Simulation summary

We ran DFT (PBE) on tetragonal La2AlGaO6 (P4/mmm) (SL with (m, n) = (1, 1)) (remark: doubtful: it includes the strain energy of another functional's geometry) and found that its ΔE_f is -2.9 eV atom⁻¹.

Measurements on CuAlSe2 (I-42d) find a volume of 21.54 Å³/atom (diffraction). When chalcopyrite copper aluminium diselenide is calculated with PET-MAD-S 1.6 (machine-learned potential), the mean atomic volume is 22 Å3/atom.

Experimentally, BaTiO3 (Pm-3m) has a band gap of 3.41 eV (thermal gap from high-temperature equilibrium conductivity (above 600 C), conductivity minimum vs PO2). We ran DFT (PBE) on cubic barium titanium oxide and found that its computed VBM–CBM gap is 1.8 eV.

We ran PET-OMat-S (machine-learned potential) on orthorhombic LaYNi2C4 (Pmm2) (SL with (m, n) = (2, 2)) and found that its ΔE_f is -0.3 eV atom⁻¹.